First-principles data

Compound & Space group & System & Functional & Remark & Result & experimental value \\
\hline
CuAu-ordered In0.5Ga0.5P & No. 115 & - & SevenNet-l3i5 (machine-learned potential) & - & arithmetic mean of the Voigt and Reuss shear moduli 37.84 GPa; E_VRH 94.45 GPa; elastic tensor component C11 116.8 GPa; elastic tensor component C12 27.04 GPa; elastic tensor component C13 43.08 GPa; elastic tensor component C33 102.5 GPa & - \\
AlGaNb2O8 & Cm & +0.5% uniaxial strain along [001] & DFT-HSE06 & - & calculated bandgap energy 5.0 eV & - \\
InAu2Sb & P21/m & - & DFT-r2SCAN & - & volume per atom 22 Å³ per atom & - \\
MnFe2MgN & P4/mmm & +2% biaxial strain in the (001) plane & DFT-PBEsol & - & net magnetization 0.9 μB/atom & - \\
NiSnBi & R-3m & - & r²SCAN+rVV10 & doubtful: it includes the strain energy of another functional's geometry & ΔEf -0.1 eV per atom & - \\
monoclinic Pt2SnHfS8 & No. 12 & C2/m order with 67% unlike pairs & DFT-r2SCAN & - & volume per atom 22 Å³ per atom & - \\
Sn6Ge5Si & P3m1 & -1.6% biaxial strain in the (0001) plane & DFT-PBEsol & - & near-Fermi-level density of states (DOS, window half-width ≈ 0.4 eV) 0.215 states/eV per atom; mean in-plane stress (negative in compression) -1.608 GPa & - \\
Zr4WGe3 & I4/mcm & - & DFT-PBEsol & - & volume per atom 18 Å³ per atom & - \\
tetragonal Zn3Mn2Hf & No. 123 & on the lattice of HfTi2Zn3 & DFT-PBEsol & - & elastic tensor component C13 67.07 GPa; elastic tensor component C33 99.25 GPa; elastic tensor component C44 78.50 GPa; max. atomic spin moment ms 3.394 μ_B; ν (Hill average) 0.288 & - \\
tetragonal InLa5Se4 & No. 87 & +1% uniaxial strain along [110] & DFT-PBEsol & - & near-Fermi-level density of states (DOS, window half-width ≈ 0.2 eV) 0.487 states/eV per atom; strain energy 0.678 meV atom⁻¹; uniaxial stress (tension positive) 0.783 GPa & - \\
hexagonal GaNiTa & No. 189 & - & DFT-r2SCAN & - & near-Fermi-level density of states (DOS, window half-width ≈ 0.2 eV) 0.420 states/eV per atom & - \\
rhombohedral FeTlCl6 & No. 148 & - & B3PW91 & - & max. atomic spin moment ms 4.028 μ_B & - \\
monoclinic Co2Zr8N & No. 12 & -2.4% uniaxial strain along [010] & SevenNet-0 (machine-learned potential) & - & volume per atom 19 Å³ per atom & - \\
monoclinic ThNaKCl6 & No. 8 & - & DFT-PBEsol & - & ΔEf -2.1 eV per atom & - \\
orthorhombic Mg2SnO4 (magnesium orthostannate) & No. 36 & - & DFT-HSE06 & - & volume per atom 11 Å³ per atom & - \\
tetragonal Bi4CaO6Br2 & No. 139 & - & rVV10 & - & near-Fermi-level density of states (DOS, window half-width ≈ 0.4 eV) 0.202 states/eV per atom; arithmetic mean of the Voigt and Reuss shear moduli 27.82 GPa; E_VRH 69.83 GPa; elastic tensor component C11 123.1 GPa; elastic tensor component C12 69.43 GPa; elastic tensor component C13 24.67 GPa & - \\
triclinic C5H5NO3 & No. 2 & - & rVV10 & - & ΔEf -0.4 eV per atom & - \\
monoclinic Pb5Y4Ge & No. 12 & - & PET-MAD-S 1.6 (machine-learned potential) & without LO-TO splitting & highest-frequency Γ mode without LO–TO splitting 171 1/cm & - \\
C40 TiSi2 & P6222 & at 1.5 GPa & DFT-r2SCAN & - & unit cell dimension a 4.689 Å; c-axis length 6.544 Å; crystallographic density Dx 4.160 g/cm3; avg. NN distance rNN 2.557 Å; shortest bond length from Ti to its first coordination sphere 2.578 Å; maximum distance from Ti to its first-shell neighbors 2.748 Å & TiSi2 (P6422): a = 4.69, c = 6.49 Å (film, Bragg-Brentano X-ray diffraction); TiSi2 (orthorhombic, Fddd) at ambient pressure: density = 4.15 g/cm³ (theoretical density) \\
1T-palladium diselenide & - & +3.6% shear strain between [0001] and [1-100] & DFT-r2SCAN & - & near-Fermi-level density of states (DOS, window half-width ≈ 0.2 eV) 0.375 states/eV per atom; average band velocity magnitude at EF 5.032 10⁵ m/s; strain energy 1.289 meV atom⁻¹; shearing stress 0.576 GPa & - \\
μ-Co7Nb6 & - & at 10 GPa & DFT-r2SCAN & - & volume per atom 13 Å³ per atom & - \\
orthorhombic C10H6P4O4 & No. 69 & - & r²SCAN+D3(BJ) & - & ΔEf -0.2 eV per atom & - \\
NiBiNO & P4/nmm & at 3 GPa & DFT-r2SCAN & - & unit cell dimension a 3.741 Å; c-axis length 7.496 Å; crystallographic density Dx 9.424 g/cm3; avg. NN distance rNN 2.121 Å; shortest bond length from Bi to its first coordination sphere 2.288 Å; maximum distance from Bi to its first-shell neighbors 2.288 Å & - \\
monoclinic BaSbAs2 & No. 12 & at 4 GPa & SG4 & - & near-Fermi-level density of states (DOS, window half-width ≈ 0.2 eV) 0.184 states/eV per atom & - \\